Computed values

Task: estimate the revPBE result for cubic BaSrTi2O6 (BST50) [Fm-3m, #225].
Answer: lattice constant a 8.011 Å

Task: estimate the r2SCAN+D3 result for orthorhombic neodymium gallate.
Answer: lattice constant a 5.494 Å, lattice constant b 7.699 Å and lattice constant c 5.422 Å
In the lab, NdGaO3 (Pnma) shows a = 3.841 Å (perovskite, pseudocubic lattice parameter, on the paper's own axes).

Task: estimate the r2SCAN0 result for pyrite-type nickel diselenide [Pa-3, #205].
Answer: lattice constant a 6.113 Å
Experimentally, it has a = 5.96 Å (pyrite).

Q: What does vdW-DF-cx give for AlB2-type MgB2 [P6/mmm]?
A: The lattice constant a is 3.081 Å and the lattice constant c is 3.510 Å.
Experimentally, MgB2 (P6/mmm) has a = 3.086, c = 3.522 Å (hexagonal).

Task: estimate the HSE result for monoclinic Ba(N3)2 (barium azide) [P21/m, #11].
Answer: lattice constant a 5.477 Å, lattice constant b 4.400 Å, lattice constant c 9.707 Å and cell angle β 99.12 degrees
As measured, it has a = 5.448, b = 4.399, c = 9.613 Å (single crystal, single-crystal X-ray diffraction, on the paper's own axes).

Q: What does HSE06+D3 give for β-sodium disulfide?
A: The lattice constant a is 4.372 Å and the lattice constant c is 9.883 Å.
When it is measured, a = 4.494, c = 10.228 Å (β, Li2O2 type, X-ray diffraction).

Task: estimate the BEEF-vdW result for Cu [Fm-3m].
Answer: lattice constant a 3.670 Å
In the lab, Cu (Fm-3m) shows a = 3.61 Å (fcc, 298 K).

Q: What does HSE06+D3 give for orthorhombic lanthanum ferrite?
A: The lattice constant a is 5.530 Å, the lattice constant b is 7.784 Å and the lattice constant c is 5.499 Å.
As measured, LaFeO3 (Pnma) has a = 5.562, b = 7.852, c = 5.554 Å (powder XRD, on the paper's own axes).

Q: What does LAK give for monoclinic Hg2SO4 (mercurous sulfate) [P2/c, #13]?
A: The lattice constant a is 6.421 Å, the lattice constant b is 4.442 Å, the lattice constant c is 8.470 Å and the cell angle β is 92.21 degrees.
In the lab, it shows a = 6.28, b = 4.427, c = 8.367 Å (X-ray diffraction, on the paper's own axes).

Task: estimate the DFT-LDA result for orthorhombic MgIn2S4 (magnesium indium sulfide) [Imma, #74].
Answer: lattice constant a 7.557 Å, lattice constant b 7.476 Å and lattice constant c 10.579 Å

Q: What does HSEsol give for W (tungsten)?
A: The lattice constant a is 3.146 Å.
In experiments on it, a = 3.165 Å (α, bcc, 298 K).

Task: estimate the revPBE+D3 result for elpasolite cesium sodium iron chloride.
Answer: lattice constant a 10.436 Å
When it is measured, a = 10.34 Å (300 K, diffraction).